Calculated properties

According to HSE06+D3(BJ), Sn2TeSe5S [Cm] has a CBM effective mass of 0.35 m_0.
At the DFT-PBEsol level, MoSi2-type Au2Al (under biaxial strain of +3% in the (110) plane, other dimensions fixed) shows a DOS within ~0.2 eV of E_F of 0.240 states/eV per atom, an average Fermi velocity of 11.60 10⁵ m/s, a strain energy of 28.13 meV/atom and a half-trace of the in-plane stress tensor (compression negative) of 8.355 GPa.
At the DFT-PBEsol level, rocksalt SnSb [Fm-3m] shows a mean atomic volume of 28.2 A^3/atom. Experiment gives it a volume of 28.79 Å³/atom (diffraction).
According to DFT-PBEsol, MgLa2SiO6 [I4/m] (-2.4% biaxial strain in the (001) plane) has a static ε_r of 22.4.
At the HSE06+BSE level, Ca2SSe [P4/mmm] (biaxial ε_∥ = +1.5%, (001) plane) shows a refractive index at 589 nm including excitonic effects of 2.465.
At the DFT (LDA) level, NaInSnF6 [P312] shows a hole effective mass (harmonic mean over directions) of 1.198 m_0.
According to DFT-r2SCAN, delafossite AgAlO2 [R-3m] (biaxial ε_∥ = +1.5%, (10-10) plane) has a mean atomic volume of 11.2 A^3/atom. Measurements on unstrained AgAlO2 (P63/mmc) find a volume of 11.09 Å³/atom (diffraction).
At the MACE-MPA-0 (machine-learned potential) level, L12 FePt3 [Pm-3m] (uniaxial strain ∥ [110]: +3%, transverse dimensions constant) (remark: not the ground state) shows a strain energy of 14.45 meV/atom and a uniaxial stress (tension positive) of 9.662 GPa.
At the DFT (LDA) level, PbSi3O8 [P2/m] shows a mean atomic volume of 9.1 A^3/atom.
At the DFT (LDA) level, HfZrCB [P4/mmm] shows a DOS within ~0.2 eV of E_F of 0.344 states/eV per atom, an average Fermi velocity of 6.921 10⁵ m/s, a VRH shear modulus G of 137.8 GPa, an E_VRH of 341.3 GPa, an elastic constant C11 of 384.2 GPa and an elastic constant C12 of 174.4 GPa.
According to MN15-L, Cu3AsSe3S [R3m] (under 4 GPa) has a calculated band-gap energy of 0.00 eV.
At the r²SCAN+rVV10 level, Ti2Mo [I4/mmm] shows a calculated band-gap energy of 0.00 eV.
At the DFT-r2SCAN level, ZrZnIn2 [P4/mmm] shows a DOS within ~0.4 eV of E_F of 0.265 states/eV per atom and a max. Γ phonon freq. (computed cell) of 231.4 1/cm.
At the MACE-MPA-0 (machine-learned potential) level, Zr4Ta4ZnAu3 [I4mm] (remark: without LO-TO splitting) shows a top zone-centre optical mode of 183 1/cm.
At the DFT (LDA) level, B4PAsSb2 [Pmm2] shows a frequency of the lowest Γ-point optical mode (negative values denote imaginary frequencies) of 114.8 1/cm.
According to DFT-HSE06, Ti2W3 [R-3m] (biaxial ε_∥ = +2%, (0001) plane) has a mean atomic volume of 16.2 A^3/atom.
According to DFT-r2SCAN, wolframite-type GaTaO4 [P2/c] (-0.5% uniaxial strain along [100]) has a static ε_r of 21.3.
At the DFT-r2SCAN level, RuRhPtAl3 [Amm2] (+3% biaxial strain in the (001) plane, other dimensions held) shows a calculated band-gap energy of 0.00 eV.
According to DFT-r2SCAN, AgCu2Al [I4/mmm] has a formation enthalpy of -0.07 eV per atom.
According to AM05, SrMgAu2 [P4/mmm] has a DOS within ~0.2 eV of E_F of 0.447 states/eV per atom.
According to DFT-HSE06, L12 AuNi3 has a mean atomic volume of 12.6 A^3/atom.
According to TM, FeCo2Pb [Fm-3m] has a DOS within ~0.2 eV of E_F of 0.726 states/eV per atom, an average Fermi velocity of 2.836 10⁵ m/s, a spin polarisation near the Fermi level of -54.82 % and a maximum spin magnetic moment on a single atom of 3.028 μ_B.
At the SevenNet-0 (machine-learned potential) level, AgAcPH [P4/nmm] (under +1.2% shear between [100] and [001]) shows a frequency of the lowest Γ-point optical mode (negative values denote imaginary frequencies) of 56.31 1/cm.
According to DFT-r2SCAN, AuSn2In [P4/mmm] has a c-axis resistivity–mean free path product of 9.052 10⁻¹⁶ Ω m².